Task: estimate the GW (G0W0 from HSE06) result for Ca3SiO (Pnma).
Answer: computed electronic band gap 0.98 eV
In the lab, it shows a band gap of 0.87 eV (powder, diffuse reflectance).

Task: estimate the PBEsol result for CaIrPb2 (Cmcm) (+2% biaxial strain in the (001) plane, other dimensions held).
Answer: computed electronic band gap 0.00 eV

Q: What does optB86b-vdW give for monoclinic FeSe$_{4}$ (C2/m)?
A: The computed electronic band gap is 0.00 eV.

Q: What does PBEsol give for rhombohedral Sb$_{4}$Al$_{3}$P$_{6}$As (R3m)?
A: The computed electronic band gap is 0.00 eV.

Task: estimate the DD-r²SCANH result for rhombohedral HgCd$_{3}$Zn$_{4}$Te$_{8}$ (R3m).
Answer: computed electronic band gap 1.27 eV

Q: What does B3LYP give for triclinic C$_{9}$H$_{5}$N (P$\bar{1}$) (P = 1 GPa)?
A: The computed electronic band gap is 4.19 eV.

Task: estimate the r²SCANh result for Zn4KAs3 (P4/mmm, tetragonal).
Answer: computed electronic band gap 0.87 eV

Q: What does PBEsol+DMFT give for tetragonal Ta$_{2}$MnPt$_{9}$ (P4/mmm)?
A: The computed electronic band gap is 0.00 eV.

Task: estimate the B3PW91 result for Sn2SSeTe2 (P2).
Answer: computed electronic band gap 1.52 eV

Q: What does B1WC give for N (P21)?
A: The computed electronic band gap is 8.88 eV.
In the lab, N2 (Pa-3) shows an optical gap of 8.5 eV (film, 6 K, VUV absorption).

Q: What does HSE06 give for rhombohedral MgLa$_{2}$ZrO$_{6}$ (R$\bar{3}$) ((0001) biaxial strain, ε = +0.5%)?
A: The computed electronic band gap is 6.06 eV.

Task: estimate the GW (G0W0 from r²SCAN) result for monoclinic AuCl$_{3}$ (gold(III) chloride) (P2$_{1}$/c) ((001) biaxial strain, ε$_{∥}$ = +1%, ε$_{⊥}$ = 0).
Answer: computed electronic band gap 3.69 eV